Simulation summary

RhCoNi<sub>2</sub>Ag<sub>2</sub> [No. 8]; HISS; computed band-gap energy: 0.00 eV
Sc<sub>2</sub>InAuSe<sub>4</sub> [No. 10]; revTPSS; computed band-gap energy: 0.00 eV
Au<sub>7</sub>Ni [No. 139]; DFT-PBEsol (remark: without LO-TO splitting); highest-frequency Γ mode without LO–TO splitting: 170 1/cm
ZrMoSi<sub>4</sub>C<sub>6</sub> [No. 25]; DFT-HSE06; density of states within about 0.4 eV of the Fermi energy: 0.113 states/eV per atom
La<sub>2</sub>Ir<sub>3</sub>GaSi<sub>4</sub> [No. 115], P = 6 GPa; DFT-r2SCAN; volume per atom: 17.4 Å^3/atom
DyCuPb [P4222]; PET-OMat-S (machine-learned potential); volume per atom: 25.6 Å^3/atom
BaNbB<sub>4</sub> [No. 191]; PET-OMat-S (machine-learned potential); formation energy from the elements: -0.24 eV atom⁻¹
CdSc<sub>2</sub>HfO<sub>6</sub> [No. 187]; SevenNet-0 (machine-learned potential) (remark: without LO-TO splitting); highest-frequency Γ mode without LO–TO splitting: 729 1/cm
C<sub>4</sub>H<sub>5</sub>IN<sub>2</sub>O [No. 2], -4.5% biaxial strain in (010), no Poisson relaxation; r2SCAN+D3(BJ) (remark: doubtful); electron effective mass: 1.44 m_0
ordered SnS<sub>0.75</sub>Te<sub>0.25</sub> [No. 65], P = 6 GPa; SG4; volume per atom: 23.1 Å^3/atom
Cu2HgSiO4 [Pmn21]; DFT-PBEsol; formation energy from the elements: -1.24 eV atom⁻¹
TePCl [No. 156]; HSE06+D3; computed direct band gap: 1.730 eV; shear modulus (VRH average): 19.41 GPa; E<sub>Hill</sub>: 47.65 GPa; c<sub>11</sub>: 97.31 GPa; c<sub>12</sub>: 20.44 GPa; c<sub>13</sub>: 11.34 GPa
ordered IrPSe<sub>0.75</sub>S<sub>0.25</sub> [No. 146]; DFT-PBEsol; formation energy from the elements: -0.72 eV atom⁻¹
C18H10F6 [P-1], at 4 GPa; DFT (LDA); volume per atom: 8.0 Å^3/atom [experiment: C18H10F6 (P-1) at ambient pressure: volume 10.45 Å³/atom (183 K, diffraction)]
HfNiGe [No. 189]; PBEsol+DMFT; largest paramagnetic-state d-shell local moment at long times: 0.061 Bohr magnetons; max. d-shell μ<sub>inst</sub>: 1.017 Bohr magnetons; quasi-particle mass in units of the bare band mass: 1.169
Hf<sub>3</sub>Pt<sub>2</sub>NiAl<sub>3</sub> [No. 189], +2.4% axial strain in the [0001] direction; MS-PBEl; volume per atom: 16.7 Å^3/atom